## Mg2Pd2Al (C2/m)
HSE06 results
V/N: 17.4 Å^3/atom

## Mo3Ni (Pm-3n)
EAM (force field) results
V/N: 15.3 Å^3/atom

## TaNb2CN2 (Cm)
PET-OMat-S (machine-learned potential) results
V/N: 11.2 Å^3/atom

## LaMoN2 (P4/mmm)
r2SCAN+SOC results
V/N: 14.4 Å^3/atom

## Zn3SSe2 (I-4m2), under biaxial strain of +2.4% in the (001) plane
PBEsol results
V/N: 21.6 Å^3/atom

## Ag2SiS3 (Cc)
r2SCAN results
V/N: 21.2 Å^3/atom

## Mg2WPt3 (P4/mmm)
r2SCAN results
V/N: 15.4 Å^3/atom

## LaYHgZn (F-43m)
mBEEF results
V/N: 26.4 Å^3/atom

## Ca4SnPbTe6 (C2/m)
r2SCAN results
V/N: 33.1 Å^3/atom

## Ta2CuAgAl2 (C2/m)
PBEsol results
V/N: 15.1 Å^3/atom

## YAl (Pm-3m)
r2SCAN results
V/N: 23.4 Å^3/atom

## ZnSiAs2 (R3m), +2% biaxial strain in the (11-20) plane
PET-MAD-S 1.6 (machine-learned potential) results
V/N: 22.4 Å^3/atom

## Ta2PtPd (Cmmm), under biaxial strain of +1% in the (001) plane
PET-OMat-S (machine-learned potential) results
V/N: 16.6 Å^3/atom

## L12 MnPt3 (Pm-3m), +2% biaxial strain in the (111) plane
MACE-MPA-0 (machine-learned potential) results
V/N: 15.5 Å^3/atom
observed: unstrained MnPt3 (Pm-3m): volume = 14.83 Å³/atom (diffraction)

## TaTiRu4Rh2 (P4/mmm)
r2SCAN results
V/N: 14.2 Å^3/atom

## MgZn3O4 (P3m1), uniaxial strain ε = +2.25% along [0001]
CHGNet 0.3.0 (machine-learned potential) results
V/N: 12.5 Å^3/atom

## In2Sb2S3Se3 (R3m)
r2SCAN+D3(BJ) results
V/N: 24.8 Å^3/atom

## BSe (Fmm2)
LDA results
V/N: 16.0 Å^3/atom

## ZrTi2GeO8 (Pmmm)
PBEsol results
V/N: 10.8 Å^3/atom

## ZrSn2S3Se3 (P3m1), +0.75% uniaxial strain along [11-20]
HSE06+D3(BJ) results
V/N: 23.0 Å^3/atom

## RbK3Br4F4 (Amm2)
r2SCAN results
V/N: 24.6 Å^3/atom

## ZnSnO3 (Amm2)
PBEsol results
V/N: 16.6 Å^3/atom

## AuAlTe2 (I-42d)
optB88-vdW results
V/N: 31.2 Å^3/atom

## Li2AuAs (P6_3/mmc)
r2SCAN results
V/N: 16.8 Å^3/atom